{"formula": "Na4Fe3AlO8", "sg": "P1", "xc": "r2SCAN+U shifted to the HSE06 gap", "refractive index at long wavelengths": 1.76, "electronic permittivity": 3.08, "refractive index at 589 nm": 1.80, "birefringence at long wavelengths": 0.019, "birefringence at 589 nm": 0.022, "Abbe number": 24}
{"formula": "ZrVSi", "sg": "P4/nmm", "xc": "DFT-r2SCAN", "shear modulus [GPa]": 78.1, "Young's modulus [GPa]": 201, "Poisson ratio": 0.28, "density [g/cm³]": 5.78, "hydrostatic bulk modulus [GPa]": 155, "universal anisotropy index": 4.6}
{"formula": "Cu3Ge", "sg": "Pm-3m", "xc": "DFT-r2SCAN", "remark": "metallic, and in good metals electrons carry most of the heat", "electronic thermal conductivity by Wiedemann Franz at 300 K [W/(m K)]": 130, "bulk over shear modulus": 2.83, "longitudinal sound speed [km/s]": 4.89, "transverse sound speed [km/s]": 2.40, "mean sound speed [km/s]": 2.69, "Debye temperature [K]": 346, "minimum lattice thermal conductivity [W/(m K)]": 1.0}
{"formula": "Cl8CsPb2Ti", "sg": "P-1, triclinic", "xc": "r2SCAN+U+rVV10", "mean Bader basin volume (Cs) [Å³]": 36.9, "mean Bader basin volume (Pb) [Å³]": 24.7, "mean Bader basin volume (Ti) [Å³]": 9.4, "mean Bader basin volume (Cl) [Å³]": 31.3}
{"formula": "AgCeCl6Tl", "sg": "P-31c, trigonal", "xc": "r2SCAN+rVV10 shifted to the HSE06 gap", "refractive index at 589 nm (across c)": 2.66, "refractive index at 589 nm (along c)": 2.13}
{"formula": "C16H20N8O8Zn", "sg": "P-1, triclinic", "xc": "r2SCAN+rVV10", "gap slope with pressure [meV/GPa]": -91.2, "computed gap slope with log volume [eV]": 1.42, "hydrostatic bulk modulus [GPa]": 15.6}
{"formula": "Ga5Mg4Zn", "sg": "P4/mmm, tetragonal", "xc": "DFT-r2SCAN", "field gradient Vzz (Zn) [×10²¹ V/m²]": -1.90, "field gradient's asymmetry (Zn)": 0.00, "quadrupole coupling size (Zn) [MHz]": 5.61, "highest NQR line (Zn) [MHz]": 1.68}
{"formula": "Zr3Co2Zn", "sg": "P4/mmm", "xc": "DFT-r2SCAN", "shear modulus [GPa]": 60.6, "Young's modulus [GPa]": 157, "Poisson ratio": 0.29, "density [g/cm³]": 7.37, "hydrostatic bulk modulus [GPa]": 126, "universal anisotropy index": 0.09}
{"formula": "Cu2In2O5", "sg": "Pna2_1, orthorhombic", "xc": "DFT-r2SCAN", "gap slope with pressure [meV/GPa]": 24.3, "computed gap slope with log volume [eV]": -3.48, "computed least direct gap slope with log volume [eV]": -3.41, "log moment slope with log volume": 0.08, "hydrostatic bulk modulus [GPa]": 144}
{"formula": "PdPtSr4", "sg": "I4_1/amd, tetragonal", "xc": "DFT-r2SCAN", "resistivity times mean free path along worst axis [×10⁻¹⁶ Ω m²]": 90.4}
{"formula": "Bi3Co3MgNb2", "sg": "Cc, monoclinic", "xc": "DFT-r2SCAN", "shear modulus [GPa]": 66.7, "Young's modulus [GPa]": 170, "Poisson ratio": 0.28, "density [g/cm³]": 10, "hydrostatic bulk modulus [GPa]": 128, "universal anisotropy index": 0.19}
{"formula": "BaSeSrTe", "sg": "R3m, rhombohedral", "xc": "r2SCAN+rVV10", "volume [Å³/atom]": 36.5}
{"formula": "Cl4EuZn", "sg": "I4_1/a, tetragonal", "xc": "r2SCAN+rVV10", "electron mass (in the ab plane) [m_e]": 0.43, "electron mass (along c) [m_e]": 0.61}
{"formula": "Ge2Sr3Zn", "sg": "Pnma, orthorhombic", "xc": "DFT-r2SCAN", "electrons per atom (filled shells, Zn 3d)": 10, "band centre from the Fermi level (filled shells, Zn 3d) [eV]": -7.56, "electrons per atom (filled shells, Ge 4s)": 1.7, "band centre from the Fermi level (filled shells, Ge 4s) [eV]": -7.95, "electrons per atom (filled shells, Ge 4p)": 4.3, "band centre from the Fermi level (filled shells, Ge 4p) [eV]": -1.51}
{"formula": "AgCo3Pd2Se8", "sg": "R3m", "xc": "DFT-r2SCAN", "resistivity times mean free path along worst axis [×10⁻¹⁶ Ω m²]": 26.7}
{"formula": "BaGe2MnS6", "sg": "C2/c, monoclinic", "xc": "DFT-r2SCAN", "volume [Å³/atom]": 23.6}
{"formula": "AsCa2CdP", "sg": "Cmc2_1, orthorhombic", "xc": "r2SCAN+rVV10", "energy above hull [meV/atom]": 0.0, "cohesive energy [eV/atom]": 3.58, "density [g/cm³]": 4.07}
{"formula": "La7NBr12", "sg": "R-3", "xc": "r2SCAN+rVV10", "states at the Fermi level [per eV per atom]": 0.35}
{"formula": "BaAu2In2", "sg": "Pnma", "measured": "volume = 25.51 Å³/atom (293 K, diffraction)", "xc": "DFT-r2SCAN", "volume [Å³/atom]": 26.2}
{"formula": "Br2CsGeI", "sg": "P4/mmm, tetragonal", "xc": "r2SCAN+rVV10", "hole mass (in the ab plane) [m_e]": 0.074, "hole mass (along c) [m_e]": 0.037}
{"formula": "La3PtTe2", "sg": "I4/mmm, tetragonal", "xc": "r2SCAN+rVV10", "colour CIELAB (L*)": 55, "colour CIELAB (a*)": 4, "colour CIELAB (b*)": -10, "colour CIELAB (C*)": 10}
{"formula": "Hg2CdS3", "sg": "Cmc21", "xc": "r2SCAN+rVV10", "shear modulus [GPa]": 14.1, "Young's modulus [GPa]": 39.3, "Poisson ratio": 0.39, "density [g/cm³]": 6.64, "hydrostatic bulk modulus [GPa]": 61.9, "universal anisotropy index": 0.28}
{"formula": "Bi2In5Mg4", "sg": "P-1, triclinic", "xc": "DFT-r2SCAN", "electrons per atom (filled shells, Bi 6p)": 3.6, "band centre from the Fermi level (filled shells, Bi 6p) [eV]": -2.56}
{"formula": "Al3Sr", "sg": "P6_3/mmc, hexagonal", "xc": "DFT-r2SCAN", "states at the Fermi level per eV per atom of its element (Sr 4d)": 0.40, "states at the Fermi level per eV per atom of its element (Al 3p)": 0.30}
{"formula": "Cs2Se4SiZn", "sg": "Fddd, orthorhombic", "xc": "r2SCAN+rVV10 shifted to the HSE06 gap", "refractive index at long wavelengths": 2.08, "electronic permittivity": 4.33, "refractive index at 589 nm": 2.16, "birefringence at long wavelengths": 0.114, "birefringence at 589 nm": 0.126, "Abbe number": 19}
{"formula": "NbTe8Ti4", "sg": "C2/m, monoclinic", "xc": "r2SCAN+rVV10", "states at the Fermi level per eV per atom of its element (Ti 3d)": 0.64, "states at the Fermi level per eV per atom of its element (Nb 4d)": 1.32, "states at the Fermi level per eV per atom of its element (Te 5s)": 0.005, "states at the Fermi level per eV per atom of its element (Te 5p)": 0.098}
{"formula": "AcIO8Tc2", "sg": "P-3m1, trigonal", "xc": "DFT-HSE06", "computed least direct gap [eV]": 2.35, "computed band gap with spin-orbit coupling [eV]": 1.97, "computed least direct gap with spin-orbit coupling [eV]": 2.02}
{"formula": "LiMnOsO6", "sg": "C2", "xc": "DFT-r2SCAN", "energy above hull [meV/atom]": 136, "cohesive energy [eV/atom]": 4.82, "density [g/cm³]": 5.51, "formation energy with spin-orbit coupling [eV/atom]": -1.488}
{"formula": "Fe5MnTi6", "sg": "Cmmm, orthorhombic", "xc": "DFT-r2SCAN", "interband ε2 (0.5 eV)": 8.2, "interband ε2 (0.75 eV)": 5.0, "interband ε2 (1 eV)": 11, "interband ε2 (1.25 eV)": 18, "interband ε2 (1.5 eV)": 22, "interband ε2 (2 eV)": 40}
{"formula": "O6Se2Sn", "sg": "R3, rhombohedral", "xc": "r2SCAN+rVV10", "formation energy [eV/atom]": -1.12}
{"formula": "LiSr4Ag3", "sg": "Pmm2", "xc": "DFT-r2SCAN", "electrons outside the atoms per formula unit": 0.52}
{"formula": "Hf3MnB7", "sg": "Cmcm", "xc": "DFT-r2SCAN", "mean Bader basin volume (Hf) [Å³]": 12.0, "mean Bader basin volume (Mn) [Å³]": 8.9, "mean Bader basin volume (B) [Å³]": 8.9}